GGA-PBEsol run on MnWC2 [Amm2] finished: unit-cell parameter a = 2.619 Å, unit-cell parameter b = 3.768 Å, c lattice constant = 7.268 Å, volumetric mass density = 12.17 g/cc, mean NN distance = 1.785 Å
SevenNet-l3i5 (machine-learned potential) run on B4P3N [P-43m] finished: empirically estimated Vickers hardness = 18.88 GPa, longitudinal sound speed in the polycrystalline material = 10.29 km/s, transverse acoustic velocity vT in polycrystalline form = 6.388 km/s, Debye temperature ΘD from the average sound velocity = 967.6 K
GGA-PBE run on Mn4SnP10 (manganese tin phosphide) [R3m] finished: volume per atom = 18.3 Å³/atom
PBE+D4 run on gray arsenic, +1.2% [1-100] uniaxial strain finished: lowest zone-center optical phonon frequency (negative if imaginary) = 152.2 cm-1
revPBE run on BaAg4PSb [R3m] (remark: doubtful: the average over energy may be far from the value at the Fermi level itself, and can even change the other way) finished: DOS within ~0.2 eV of EF = 0.163 states/eV per atom
Stillinger-Weber (force field) run on Zn3SeTe2 [P3m1] (remark: without LO-TO splitting) finished: top zone-centre optical mode = 310 cm-1
PBE+D3(BJ) run on ordered Sn0.5Ge0.5F4 [C2/m] (remark: doubtful) finished: volume per atom = 13.1 Å³/atom
DFT-LDA run on AsVSe2Te2 [P2/m] (remark: doubtful: it includes the strain energy of another functional's geometry) finished: formation enthalpy = -0.25 eV atom⁻¹
SevenNet-l3i5+D3(BJ) (machine-learned potential) run on ordered CuIn0.5Al0.5O2 [P-3m1] (remark: without LO-TO splitting) finished: top zone-centre optical mode = 763 cm-1
PBE+D3(BJ) run on Ga3Al4As7 (gallium aluminum arsenide) [R3m], R3m-type order, 29% pairs of dissimilar atoms finished: electron effective mass m* = 0.06 m_0
GGA-PBE run on Mn3PtNi2Sb3 [P3m1] finished: DOS within ~0.2 eV of EF = 0.246 states/eV per atom, electron spin polarization in an energy window around EF = 92.07 %, largest on-site spin moment = 3.663 Bohr magnetons
GGA-PBEsol run on YLuO3 [R32] (remark: without LO-TO splitting) finished: top zone-centre optical mode = 591 cm-1
HSE06@PBE run on bismuth telluride [R-3m], biaxially strained by +1.5% in the (0001) plane finished: theoretical lowest direct bandgap = 0.436 eV [experiment: unstrained Bi2Te3 (R-3m): smallest direct gap 0.18 eV]
GGA-PBE run on In3AlN4 [Pc] finished: direction-averaged hole mass mh (harmonic mean) = 0.261 m_0
SevenNet-l3i5 (machine-learned potential) run on cadmium tetraphosphide [P2_1/c] finished: volume per atom = 21.0 Å³/atom [experiment: volume 20.67 Å³/atom (diffraction)]
GGA-PBEsol run on Na3AgH4O4 [Cm], -0.75% [010] uniaxial strain (remark: doubtful) finished: direction-averaged hole mass mh (harmonic mean) = 2.646 m_0
GGA-PBE run on NbWCN [Pmm2] finished: formation enthalpy = -0.62 eV atom⁻¹
GGA-PBE run on intermetallic AgZr2 [Cmmm] finished: volume per atom = 21.0 Å³/atom [experiment: AgZr2 (I4/mmm): volume 21.08 Å³/atom (diffraction)]
r²SCAN run on beta-tin nitride [P6_3/m] finished: formation enthalpy = 0.21 eV atom⁻¹
GGA-PBEsol run on Pt5SnSi (platinum tin silicide) [P4/mmm] finished: theoretical band gap = 0.00 eV
SevenNet-0 (machine-learned potential) run on SnPb2SeTe2 [P-3m1], -1.2% [11-20] uniaxial strain finished: elastic strain energy = 0.605 meV per atom, applied uniaxial stress (σ > 0 for tension) = -0.451 GPa
HSE06@PBE run on ordered Hf0.5Zr0.5CO4 [I-4m2], pressurized to 6 GPa finished: theoretical lowest direct bandgap = 7.067 eV
PBE+D3(BJ) run on ZrCl4 [P2/c], -3.6% biaxial strain in the (001) plane, other dimensions held finished: theoretical lowest direct bandgap = 3.466 eV
PBE+D2 run on CoNi3Si4 (cobalt nickel silicide) [Pmc2_1], biaxially strained by +2.4% in the (001) plane finished: DOS within ~0.4 eV of EF = 0.319 states/eV per atom
GGA-PBEsol run on MgZn4SSe4 [Imm2] finished: volumetric mass density = 4.689 g/cc, mean NN distance = 2.425 Å, unit-cell parameter a = 3.981 Å, unit-cell parameter b = 3.995 Å, c lattice constant = 28.22 Å, average of the 4 shortest interatomic distances from the Zn site = 2.431 Å
GGA-PBEsol run on CoAgCu2Al6 [P3m1], +1.6% uniaxial strain along [0001] finished: average lateral strain = -0.289 %
SevenNet-0+D3(BJ) (machine-learned potential) run on Si2P2O [Cmc2_1] finished: B0 = 37 GPa
HSEsol run on In2GaAs3 [Imm2], +4.5% shear strain between [001] and [100] (remark: doubtful: the gap is so narrow that the bands may be crossed or inverted) finished: theoretical lowest direct bandgap = 0.043 eV
PBE+D3(BJ) run on KH2N [P4_2/ncm] finished: volume per atom = 12.5 Å³/atom [experiment: KH2N (P21/m): volume 13.86 Å³/atom (diffraction)]
GGA-PBEsol run on Mg2AsI [R3m], -3% [11-20] uniaxial strain finished: average lateral strain = 1.027 %
GW (G₀W₀@PBE) run on ordered W0.5Mo0.5S2 [P-6m2] finished: theoretical band gap = 1.20 eV [experiment: W0.5Mo0.5S2 (alloy, P63/mmc): band gap 1.4 eV (photoluminescence at ambient conditions)]
GFN1-xTB (tight binding) run on Pb5CdTe6 (lead cadmium telluride) [C2/m] finished: B0 = 76 GPa